Computed values

SrCaMgH6 (P3m1, no. 156); DFT-LDA; volume 10.5 Å³/atom
ZrTi2GeO8 (Cm, no. 8), under an applied pressure of 2.5 GPa; r2SCAN meta-GGA; volume 11.8 Å³/atom
CoPt3 (Pm-3m, no. 221), (110) plane strained biaxially by +2%; AM05; volume 14.3 Å³/atom; vs lab value: unstrained CoPt3 (Pm-3m): volume 14.06 Å³/atom (diffraction)
N (P63/mmc, no. 194); r2SCAN+D3(BJ) (remark: doubtful: two programs disagree under rev-vdW-DF2); volume 20.1 Å³/atom
PdSe2Br6 (P-1); optB88-vdW; volume 30.0 Å³/atom
Nb2PdTe4 (C2/m, no. 12); PET-MAD-S 1.6 (machine-learned potential); volume 24.2 Å³/atom
ZrSiC2 (P3m1, no. 156); r2SCAN meta-GGA; volume 13.4 Å³/atom
hcp Ru (P63/mmc), -1.6% biaxial strain in the (0001) plane; CHGNet 0.3.0 (machine-learned potential); volume 13.8 Å³/atom; vs lab value: unstrained Ru (P63/mmc): volume 13.55 Å³/atom (diffraction)
Ta5Pd2 (I4/mmm, no. 139); EAM (force field); volume 17.5 Å³/atom
ScTaAu8 (P4/m); r2SCAN meta-GGA; volume 17.5 Å³/atom
HfRuGe (Pnma); DFT (PBEsol); volume 16.2 Å³/atom
VMoNi8 (Pmmm, no. 47); SevenNet-l3i5 (machine-learned potential); volume 11.4 Å³/atom
InF3 (R-3c, no. 167), (0001) plane strained biaxially by +1.5%; DFT-LDA; volume 13.7 Å³/atom; vs lab value: unstrained InF3 (R-3c): volume 15.19 Å³/atom (diffraction)
HfPtGe (Pnma, no. 62), (010) plane strained biaxially by +1%; HSE12s; volume 16.9 Å³/atom
Na2SrCdSb2 (P-4m2, no. 115); PET-OMAD-S (machine-learned potential); volume 31.4 Å³/atom
Ti2NbCo8Al (Fmmm), +1% biaxial strain in the (001) plane; r2SCAN meta-GGA; volume 11.8 Å³/atom